Calculated properties

crystal  symmetry  case  theory  remark  result  observed
SnSi2Ge3  P3m1  Sb substituting for Ge (next to 3 Si and 1 Sn), 16.7% Sb  DFT-PBEsol  -  density of states within about 0.4 eV of the Fermi energy 0.283 states/eV per atom  -
ScBiSb2Se6  -  Cd substituting for Sc in a sheet, 1 in 4  DFT-r2SCAN  -  cell parameter a 4.040 Å; b 7.057 Å; thickness excluding van der Waals radii 7.030 Å; average bond length at the dopant site (6 nearest neighbors) 3.128 Å; per-atom area change ΔA/A0 -0.014 %  -
TaNb2Ru9  P4/mmm  neutral Nb vacancy, 24-atom cell, from the pure elements  revPBE  doubtful: it includes the strain energy of another functional's geometry  E_form 4.05 eV  -
Fe7Co  Im-3m  manganese dopant on a cobalt site, 1 in 4  TPSS  -  density of states within about 0.4 eV of the Fermi energy 0.804 states/eV per atom; spin polarization ratio near the Fermi energy 24.86 %; net spin magnetisation per cell 68.61 Bohr magnetons; maximum site-projected spin moment 2.343 Bohr magnetons  -
β-Zn2V2O7  C2/m  -  PET-OMat-S (machine-learned potential)  -  volume 12.6 Å³ per atom  volume = 12.71 Å³/atom (diffraction)
HfTaTe4  P-3m1  neutral vacant tantalum site, 24-atom cell  r²SCAN+D3(BJ)  -  average outward relaxation of the first-neighbor shell around the defect -0.056 Å; largest displacement of a host atom 0.088 Å  -
GaB2As3  P3m1  cadmium dopant on a boron site (site 1 of 4), 1 in 16  PET-OMAD-S (machine-learned potential)  -  ΔE_sub 1.14 eV  -
Al2AsP(010) surface  Pmc2_1  20.4 Å film  HSE06@PBE  -  ionization energy 5.79 eV  -
alpha-GeTe  R3m  (11-20) surface, 12.7 Å film  PET-OMat-S (machine-learned potential)  -  surface energy per unit area 0.25 J m⁻²  -
orthorhombic MgSiN2(010) surface  Pna2_1  12.9 Å film  DFT-PBEsol  -  ionization energy 5.53 eV  -
lonsdaleite-type Sn  -  -  DFT (LDA)  doubtful  density of states within about 0.2 eV of the Fermi energy 0.071 states/eV per atom  -
AlTaO4(010) surface  C2/c  5.0 Å film  DFT-PBE  -  calculated smallest direct gap 3.405 eV  -